Simulation summary

W3Mo5N8 (space group Cm), +1.5% uniaxial strain along [001]
functional: r²SCAN+rVV10
volume: 10.2 Å³/atom

KLaRu$_{2}$O$_{6}$ (space group Amm2)
functional: rev-vdW-DF2
volume: 12.4 Å³/atom

Fe3Co5 (space group Pmm2), +0.75% uniaxial strain along [001]
functional: EAM (force field)
volume: 11.3 Å³/atom

ScAlO3 (space group C2/m)
functional: DFT (PBE)
volume: 11.5 Å³/atom
observed: ScAlO3 (Pnma): volume = 9.30 Å³/atom (283 K, diffraction)

alpha-Ti (space group P63/mmc)
functional: GFN1-xTB (tight binding)
volume: 18.3 Å³/atom
observed: volume = 17.64 Å³/atom (diffraction)

1T-hafnium(IV) selenide, under biaxial strain of -3% in the (0001) plane
functional: PBE+D3(BJ)
volume: 23.0 Å³/atom

dinickel germanide (space group P6$_{3}$/mmc), under 6 GPa
functional: DFT (PBEsol)
volume: 11.1 Å³/atom

Ga$_{6}$PAs$_{5}$ (space group Cm)
functional: DFT (PBEsol)
volume: 22.2 Å³/atom

SnWO5 (space group Pmc21)
functional: DFT (PBEsol)
volume: 16.4 Å³/atom

GeSSe (space group P3m1)
functional: r²SCAN+rVV10
volume: 21.4 Å³/atom

indium digermanate (space group Fd-3m), under 3 GPa
functional: PET-MAD-S 1.6 (machine-learned potential)
volume: 10.3 Å³/atom
observed: In2Ge2O7 (C2/m) at ambient pressure: volume = 12.54 Å³/atom (diffraction)

In$_{2}$TiAlSbAs$_{3}$ (space group Cm)
functional: DFT (PBEsol)
volume: 26.6 Å³/atom

EuIr$_{2}$As$_{2}$ (space group P3$_{2}$21)
functional: PBE+U
volume: 21.0 Å³/atom

Sr2PbTiO6 (space group P4mm), +0.5% uniaxial strain along [100]
functional: DFT (PBEsol)
volume: 14.0 Å³/atom

ordered Ge$_{0.5}$Si$_{0.5}$O$_{2}$ (space group P2$_{1}$)
functional: PET-MAD-S 1.6 (machine-learned potential)
volume: 14.5 Å³/atom

HfZrNb2O8 (space group Cm)
functional: DFT (PBEsol)
remark: doubtful: this method may have relaxed the cell to another structure than the given one
volume: 13.3 Å³/atom

vacancy-ordered double perovskite rubidium hexachlorozirconate
functional: SevenNet-0 (machine-learned potential)
volume: 31.6 Å³/atom
observed: volume = 29.29 Å³/atom (diffraction)

AgIn$_{2}$ (space group R3m)
functional: DFT (PBE)
volume: 23.9 Å³/atom
observed: AgIn2 (I4/mcm): volume = 22.17 Å³/atom (diffraction)

BaSrNb2O6 (space group Fm-3m)
functional: vdW-DF-cx
volume: 13.4 Å³/atom

Cu$_{2}$PBr (space group P-6m2), under 4 GPa
functional: optB88-vdW
volume: 19.6 Å³/atom

Gd2SnSi2 (space group P4/mbm)
functional: PBE+U
volume: 22.8 Å³/atom

SnSSe (space group P-3m1), -1.6% biaxial strain in the (0001) plane
functional: vdW-DF-cx
volume: 24.4 Å³/atom

yttrium oxytelluride (space group I4/mmm), under biaxial strain of +2% in the (001) plane
functional: r2SCAN meta-GGA
volume: 19.7 Å³/atom

Zr$_{3}$SnO$_{8}$ (space group R-3)
functional: DFT (PBEsol)
volume: 11.5 Å³/atom

CuCl (space group I41/amd)
functional: DFT (PBEsol)
volume: 20.2 Å³/atom
observed: CuCl (P63mc): volume = 21.25 Å³/atom (diffraction)

Pt$_{2}$Co$_{21}$B$_{6}$ (space group Fm-3m)
functional: DFT (PBE)
volume: 10.0 Å³/atom

trisilver arsenide (space group Pmm2), under biaxial strain of -1% in the (001) plane
functional: PET-MAD-S 1.6 (machine-learned potential)
volume: 17.6 Å³/atom

Ba$_{3}$ZrTi$_{2}$O$_{9}$ (space group P4/mmm)
functional: r2SCAN meta-GGA
volume: 13.5 Å³/atom

ordered TaMoSe$_{0.5}$Te$_{3.5}$ (space group Pm), under biaxial strain of +2.25% in the (001) plane
functional: rVV10
volume: 27.3 Å³/atom

stannite-type AZTS, under biaxial strain of +1.5% in the (110) plane
functional: PET-MAD-S 1.6 (machine-learned potential)
volume: 23.3 Å³/atom

ZnSiN2 (space group P-6m2)
functional: optB88-vdW
volume: 12.5 Å³/atom

NiAgAl$_{2}$ (space group R3m), under biaxial strain of -1.5% in the (0001) plane
functional: PW91
volume: 14.7 Å³/atom